DFT results

When hexagonal close-packed titanium is calculated with rVV10, the polycrystalline shear modulus G is 47.2 GPa, the Young's modulus of a randomly oriented polycrystal is 125 GPa, the Poisson's ratio (polycrystalline average) is 0.320, the elastic tensor component C11 is 180 GPa, the elastic tensor component C12 is 85.7 GPa and the elastic tensor component C13 is 78.5 GPa. As measured, Ti (P63/mmc) has a shear modulus of 44 GPa (hexagonal), a Young's modulus of 110 GPa (approximate), a Poisson's ratio of 0.31 (polycrystal, 298 K, typical value, isotropic), a C11 of 162.4 GPa (single crystal, 300 K), a C12 of 90 GPa (α (hcp), single crystal, 298 K) and a C13 of 69 GPa (hcp).